DFT results

[PBE] cubic antiperovskite Ca3SnO: V/N = 23 A^3/atom; vs experimental value: volume = 22.59 Å³/atom (diffraction)
[r2SCAN+D3(BJ)] InGaAl2N4 (space group P-42m), +6.75% shear strain between [110] and [001]: lowest zone-centre optic mode frequency (negative when imaginary) = 159.6 1/cm, orientationally averaged electronic relative permittivity ε_r,∞ = 5.229, orientationally averaged refractive index in the long-wavelength limit = 2.287
[PBE] C1 N1 Nb1 Zr1 (space group P4/mmm), -0.5% biaxial strain in the (001) plane: density of states within about 0.2 eV of the Fermi energy = 0.366 states/eV per atom, average band velocity magnitude at E_F = 7.763 10⁵ m/s, E_strain = 1.292 meV atom⁻¹, average in-plane stress (tensile positive) = -3.297 GPa
[PBEsol+SOC] Br1 Cu1 Mg1 P1 (space group P4/mmm): density of states within about 0.2 eV of the Fermi energy = 0.615 states/eV per atom, average band velocity magnitude at E_F = 4.148 10⁵ m/s